Simulation summary

monoclinic CsAgCuF$_{5}$ (C2/c) | r2SCAN+U+rVV10 | formation energy -1.99 eV/atom
trigonal Ga$_{2}$B$_{3}$ (P$\bar{3}$m1) | r2SCAN | crystal density 4.66 g/cc | energy above the lowest-energy combination of other phases 332 meV atom⁻¹ | E$_{coh}$ per atom 4.52 eV/atom | electronic DOS g(E$_{F}$) 0.16 per eV per atom
chalcopyrite zinc germanium nitride, no spin | r2SCAN | mean atomic volume 11.3 Å3/atom [experiment: ZnGeN2 (Pna21): volume = 11.40 Å³/atom (diffraction)]
Al(C2N3)(CN2) (Pmma) | r2SCAN+rVV10 | total magnetic moment per atom 0.00 μB/atom